Q: What does r2SCAN meta-GGA give for gallium dibromide (GaBr2) in P-3m1 (remark: doubtful: it includes the strain energy of another functional's geometry)?
A: The E − E(Cm) is 233.0 meV/atom.

Q: What does r²SCAN+D3(BJ) give for TaW3S2Se6 in P-6m2?
A: The mean density of states in a window of roughly ±0.4 eV centred on E_F is 0.170 states/eV per atom.

Task: estimate the r2SCAN meta-GGA result for HfAuZn4 in P6/mmm (-2.4% uniaxial strain along [0001], other dimensions held).
Answer: mean density of states in a window of roughly ±0.2 eV centred on E_F 0.325 states/eV per atom and applied uniaxial stress (σ > 0 for tension) -5.509 GPa

When Zn4InGaO7 (P63/mmc) is measured, a = 3.285, c = 32.906 Å (single crystal, single-crystal XRD).
Task: estimate the GGA-PBEsol result for the zinc indium gallium oxide Zn4InGaO7 in P6_3/mmc.
Answer: lattice parameter a 3.284 Å, lattice parameter c 32.90 Å, mass density 6.032 g/cm3 and average nearest-neighbor distance 1.973 Å

Q: What does HSE12 give for AlB2 in P6/mmm (-2% uniaxial strain along [1-100])?
A: The cell volume per atom is 8.3 Å3/atom.

Task: estimate the r²SCAN+rVV10 result for C20H16Br2 in P-1 (+1.6% biaxial strain in the (001) plane) (remark: doubtful).
Answer: orientationally averaged effective hole mass (harmonic average) 5.247 m0

Q: What does GGA-PBEsol give for the palladium platinum manganese telluride PdPtMnTe6 in P312?
A: The net magnetic moment μ is 0.30 μB per atom.

Q: What does GGA-PBEsol give for the hafnium manganese nitride Hf2Mn2N in Cmmm?
A: The formation energy from the elements is -0.68 eV/atom.